Calculated properties

## NaSr2Ga7 [C222], (0 1 1) slab
RPBE results
remark: relaxed again to a volume 9% larger than its try's
adsorption energy of H by RPBE: -0.24 eV

## Ag2InGaO4 [P2/m]
evGW0 from r2SCAN results
least direct gap by evGW0: 2.11 eV

## ZrMoAl [Amm2]
r2SCAN results
elongation of the equilibrium shape: 1.05
flatness of the equilibrium shape: 1.04
mean surface energy of the equilibrium shape: 2.18 J/m²
formation energy of a 5 nm particle: -0.066 eV per atom
sphericity of the equilibrium shape: 0.97

## SbXe8I7F56 [I4]
HSE06 results
computed band gap: 4.55 eV

## Sc12Ni5Al [Immm]
r2SCAN results
formation energy: -0.35 eV per atom

## TiTaN [P-3m1]
r2SCAN results
magnetic moment: 0.00 μB per atom

## ScSbS3 [P2_1/m], (0 0 1) slab
band alignment in G0W0 (on r2SCAN's bands) results
ionisation energy by G0W0 at the most stable face: 6.33 eV
electron affinity by G0W0: 4.63 eV

## SrTi(PO4)2 [C2/c]
r2SCAN results
magnetic moment: 0.00 μB per atom

## Ag2HfTe3 [C2/m]
HSE06 results
computed least direct gap: 1.15 eV
computed band gap with spin-orbit coupling: 0.89 eV

## MnInO3 [P6_3/mmc]
r2SCAN results
computed band gap: 0.65 eV

## CdAlBiTe [Pmn21]
r2SCAN+rVV10 results
mean surface energy of the equilibrium shape: 0.43 J/m²
flatness of the equilibrium shape: 1.29

## P4O8 [C2/c]
an optimally tuned hybrid (PBE-based) results
computed excess of the least direct gap over the band gap, by the optimally tuned hybrid: 0.02 eV
tuned share of exact exchange at short range: 44.2 %
spread of the Wannier function that it's tuned on: 1.86 Å²

## Zn5TeSe4 [R3m]
r2SCAN+rVV10 results
magnetic moment: 0.00 μB per atom

## Ag2ZnGa [Pmm2], (1 0 0) slab
r2SCAN results
work function: 4.18 eV

## LiLa4AlO8 [Cmmm]
HSE06 results
computed least direct gap: 3.89 eV

## La2IrO6 [P2_12_12_1]
r2SCAN results
largest atomic moment: 1.10 μB
magnetisation: 0.00 T
lead of parallel spins over the best other order: -23 meV per magnetic atom

## PtO2 [P6_3mc], (10-10) slab
r2SCAN+rVV10 results
surface energy: 2.31 J/m²

## Fe11Co5 [P4/mmm]
r2SCAN results
mean energy of a set of vacancies: 1.88 eV

## TiNb4Mo3 [P4mm]
r2SCAN results
density: 8.74 g/cm³
energy above competing phases: 38 meV/atom
cohesive energy: 5.98 eV/atom
states at Fermi level: 1.09 per eV per atom

## RbPrCdTe3 [Cmcm], (0 1 0) slab
r2SCAN+rVV10 results
remark: 4f levels left out
semilocal electron affinity: 1.84 eV
semilocal ionisation energy: 3.56 eV

## DyPdGa2 [Cmcm]
r2SCAN results
formation energy: -0.87 eV per atom

## RaSrAuSi3 [Fmmm], (1 1 3) slab
r2SCAN results
surface energy: 0.81 J/m²

## Hf4NbN4 [I4/m]
PBEsol results
shear modulus: 150 GPa
Young's modulus: 377 GPa

## ScPtGe [Pnma], (101) surface
r2SCAN results
adsorption energy of whole H2 in r2SCAN: -0.27 eV

## Be8Cd8Sn16BiP31 [P1], (0 1 1) slab
r2SCAN results
surface energy: 0.75 J/m²

## CuMg2BS4 [I-4]
DD-r2SCANH with spin-orbit coupling results
excess of the least direct gap over the band gap by DD-r2SCANH: 0.00 eV

## NdTe3 [Cmcm]
r2SCAN results
volume: 32.3 Å³ per atom
experimental value: NdTe3 (Ama2): volume 30.64 Å³/atom (diffraction)

## AgGa2AsSe2 [I-4m2]
r2SCAN results
electronic permittivity: 9.35

## YbAgGe [P-62m], (10-11) slab
PBEsol results
surface energy: 1.24 J/m²

## CdGaBO4 [I-4]
HSE06 results
magnetic moment: 0.00 μB per atom

## HfVIr [Cmcm]
r2SCAN results
volume: 16.1 Å³ per atom

## NiSnF4 [C2/c]
HSE06 results
formation energy: -2.35 eV per atom